Calculated properties

DFT (PBEsol) run on W3MoO12 [P4], -2.4% biaxial strain in the (100) plane (remark: doubtful) finished: harmonic mean of the directional hole effective masses = 1.774 m0
PET-MAD-S 1.6 (machine-learned potential) run on Ga3AlSb4 [Amm2], -1% uniaxial strain along [010] finished: strain energy Es = 0.637 meV per atom, uniaxial stress (tension positive) = -0.728 GPa
DFT-LDA run on GaI3O9 [P63] (remark: doubtful: it relaxed to a cell whose proportions differ from the given one's by over 8%) finished: theoretical minimum direct band gap = 2.091 eV; vs experiment: band gap 3.94 eV (powder, optical measurement)
DFT (PBEsol) run on NiHgF3 [Pm-3m, cubic] finished: lattice parameter a = 4.001 Å, D_calc = 8.201 g/cm3, mean nearest-neighbour (NN) spacing = 2.166 Å
DFT (PBE) run on InGaPSb [Pmm2, orthorhombic], (001) biaxial strain, ε = -1.6% finished: distance from Sb to its farthest first-shell neighbor = 2.792 Å, strain perpendicular to the (001) plane = 1.459 %
DFT (PBE) run on Ge2SiN4 [R3m, rhombohedral], (0001) biaxial strain, ε = -1.5% finished: harmonic mean of the directional hole effective masses = 0.699 m0, half-trace of the in-plane stress tensor (compression negative) = -9.927 GPa
DFT (PBEsol) run on SnAlAsSe [P4/mmm, tetragonal] finished: atomic volume = 22.0 Å³ per atom
HSE06 hybrid DFT run on Sr2TiSnO6 [P4/mmm, tetragonal] finished: theoretical minimum direct band gap = 4.550 eV